Crystal & Symmetry & System & experiment & Functional & Remark & Highest phonon wavenumber at q = 0 (without LO–TO splitting) [cm⁻¹] \\
\hline
T2-Ta5B2Si & I4/mcm & - & - & PET-OMat-S (machine-learned potential) & without LO-TO splitting & 577 \\
AlB3P4 & P-43m & - & - & PBEsol & without LO-TO splitting & 699 \\
hexagonal InGaO$_{3}$ & P6$_{3}$/mmc, #194 & ε$_{biax}$ = +2% in the (0001) plane, all other strains zero & - & PBEsol & without LO-TO splitting & 621 \\
HfZrTi2O8 & Pmm2 & +1.2% uniaxial strain along [001] & - & MACE-MPA-0+D3(BJ) (machine-learned potential) & without LO-TO splitting & 640 \\
MgNiO$_{2}$ & Fd$\bar{3}$m, #227 & - & - & MACE-MPA-0 (machine-learned potential) & without LO-TO splitting & 516 \\
ordered Sn$_{0.5}$Ge$_{0.5}$ & P6$_{3}$mc, #186 & - & - & LDA & without LO-TO splitting & 238 \\
Mg2SiGeO6 & R3 & - & - & PBE & without LO-TO splitting & 745 \\
NiAl$_{7}$ & I4/mmm, #139 & (001) biaxial strain, ε = +1.2% & - & PET-OMAD-S (machine-learned potential) & without LO-TO splitting & 355 \\
Te$_{2}$MoO$_{9}$ & Cmmm, #65 & - & - & SevenNet-l3i5 (machine-learned potential) & without LO-TO splitting & 874 \\
Cd$_{2}$ZnN$_{2}$ & I4/mmm, #139 & - & - & PBEsol & without LO-TO splitting & 651 \\
B1 lithium hydride & - & +1.6% uniaxial deformation along [111], cell otherwise fixed & unstrained LiH (Fm-3m): highest zone-centre phonon 592.4 cm⁻¹ & PBEsol+D3(BJ) & without LO-TO splitting & 686 \\
YAlO$_{3}$ (yttrium orthoaluminate) & C2/m, #12 & - & - & MACE-MPA-0+D3(BJ) (machine-learned potential) & without LO-TO splitting & 712 \\